| compound | space group | system | experiment | functional | remark | volume [Å³ per atom] |
|---|---|---|---|---|---|---|
| orthorhombic Ni6SrEu2As6 | Immm | - | - | PBE+U | - | 17.7 |
| hcp Mg | P63/mmc | -1% biaxial strain in the (0001) plane | unstrained Mg (P63/mmc): volume 23.24 Å³/atom (diffraction) | PBE | - | 22.5 |
| trigonal RuCr2PdP4 | P-3m1 | -2.4% biaxial strain parallel to (0001) | - | MACE-MPA-0 (machine-learned potential) | - | 12.9 |
| face-centered cubic Rh | - | at 2.5 GPa | Rh (Fm-3m) at ambient pressure: volume 13.75 Å³/atom (diffraction) | PBE | - | 13.9 |
| orthorhombic ZrBaGe2 | Pmn2_1 | -1% strain applied along the [010] axis | - | PBEsol | - | 24.0 |
| tetragonal WNi | P4/mmm | - | - | r2SCAN | - | 13.0 |
| rhombohedral Cd2SSe | R-3m | - | - | PBEsol | - | 21.0 |
| monoclinic HfCdCu2O4 | C2/m | - | - | MACE-MPA-0 (machine-learned potential) | - | 14.8 |
| rhombohedral ZrAgS2 | R3m | - | - | PET-OMat-S (machine-learned potential) | - | 19.6 |
| orthorhombic RuTaSi | Ima2 | +2% biaxial strain parallel to (001) | - | SevenNet-0 (machine-learned potential) | - | 15.0 |
| trigonal In2NAs | P3m1 | - | - | CHGNet 0.3.0 (machine-learned potential) | doubtful: it relaxed to a cell whose proportions differ from the given one's by over 8% | 21.6 |
| hexagonal VMoS4 | P-6m2 | -2% strain applied along the [1-100] axis | - | rev-vdW-DF2 | - | 17.2 |